First-principles data

Crystal & Space group & Case & lab value & Theory & Result \\
\hline
SrZn3Ga & I4mm & (110) surface & - & r2SCAN & surface energy per unit area 0.90 J m⁻² \\
ZnIn$_2$SnO$_6$ & R3 & - & - & r2SCAN & V/N 12.1 Å3/atom \\
Cu$_4$SnP$_{10}$ & R3m & - & - & the study of doping limits (r²SCAN, against HSE06's band edges) & n-type pinning energy below the CBM -0.68 eV; p-type doping limit above the VBM 0.10 eV \\
Sr3Au8Sn3 & Pnnm & (110) surface & - & r2SCAN & E$_{vac}$ − E$_F$ 3.87 eV \\
Ag2MgSiTe4 & I-42m & interstitial H & - & the study of a defect (r²SCAN+rVV10, against HSE06's band edges) & defect formation energy at mid-gap under the most favorable growth conditions 1.52 eV \\
Zn2PN3 & Cmc21 & - & - & HSE06 & E$_{form}$ -0.47 eV atom⁻¹ \\
Fe$_7$Ga & I4/mmm & - & - & r2SCAN & E$_{form}$ -0.06 eV atom⁻¹ \\
Ba$_2$YAlTe$_5$ & Cmc2$_1$ & - & - & HSE06 & calculated minimum direct band gap 1.75 eV \\
BaZn$_2$O$_3$ & Cmc2$_1$ & neutral O monovacancy ($\mathrm{V_{O}}$) & - & r2SCAN & M$_{tot}$(with vacancy) − M$_{tot}$(pristine) 0.00 μ_B \\
Fe$_3$AlSi$_2$ (01$\bar{1}$2) & P$\bar{3}$m1 & no spin & - & r2SCAN & surface energy per unit area 2.46 J m⁻² \\
Hf$_4$VO$_8$ (20$\bar{1}$) & C2/m & - & - & r²SCAN+U+rVV10 & surface energy per unit area 0.71 J m⁻² \\
ZrCoP & Pnma & (101) surface, no spin & - & PBEsol & surface energy per unit area 2.27 J m⁻² \\
Ti2Si2O7 & C2/m & neutral O vacancy & - & HSE06 & M$_{tot}$(with vacancy) − M$_{tot}$(pristine) 0.00 μ_B \\
Pt$_8$Ge (301) & I4/mmm & - & - & RPBE & RPBE ΔE$_{ads}$(*C) 2.01 eV \\
SbI3Cl8 & P-1 & - & volume 31.29 Å³/atom (diffraction) & r²SCAN+rVV10 & V/N 31.1 Å3/atom \\
barium orthogermanate & Pnma & - & - & HSE06 & calculated VBM–CBM gap 5.93 eV \\